Calculated properties

## hexagonal Mn-Fe compound MnFe (P-6m2), P-6m2 order with 56% unlike pairs
HISS results
remark: doubtful: it includes the strain energy of another functional's geometry
energy relative to the P-3m1 ordering: 68.33 meV per atom

## Cd6OTe5 (P3m1)
HSE06 hybrid DFT results
calculated band-gap energy: 0.84 eV

## B1 AsIn, at 2 GPa
r2SCAN meta-GGA results
cell volume per atom: 22.4 Å³/atom
lab value: AsIn (F-43m) at ambient pressure: volume = 27.79 Å³/atom (diffraction)

## tetragonal magnesium zinc selenide MgZnSe2 (P4/mmm)
WC results
lowest optical-branch frequency at the BZ center (negative for an imaginary mode): -36.45 cm^-1

## tetragonal Mn-Fe-Pd compound Mn5Fe4Pd (P4/mmm)
PBEsol+DMFT results
largest paramagnetic-state d-shell local moment at long times: 3.364 μB
largest equal-time local magnetic moment of any d shell: 3.567 μB

## tetragonal AtLa3O4 (P4/mmm)
r2SCAN meta-GGA results
median optical transition energy: 7.545 eV

## Cd6S2SeTe3 (Cm)
GW (G0W0@r2SCAN) results
calculated band-gap energy: 1.28 eV

## orthorhombic hafnium germanide HfGe (Pnma), on the lattice of HfSi
DFT (PBEsol) results
bulk modulus: 187 GPa

## rhombohedral F6InSb (R-3), -0.75% biaxial strain in the (0001) plane
r2SCAN meta-GGA results
remark: doubtful
direction-averaged hole mass mh (harmonic mean): 1.742 mₑ

## rhombohedral rubidium rhenium fluoride RbReF6 (R-3), on the lattice of CsReF6
DFT (PBEsol) results
net magnetic moment μ: 0.25 μB/atom

## triclinic C7H3ClN2O2 (P-1)
r2SCAN+D3(BJ) results
remark: doubtful
direction-averaged hole mass mh (harmonic mean): 3.506 mₑ

## tetragonal Pt-Li-Ag compound Pt5LiAg2 (I4/mmm), +1.5% biaxial strain in the (001) plane
PET-MAD-S 1.6 (machine-learned potential) results
E_strain: 3.672 meV per atom
average of the two in-plane principal stresses (tension taken as positive): 2.373 GPa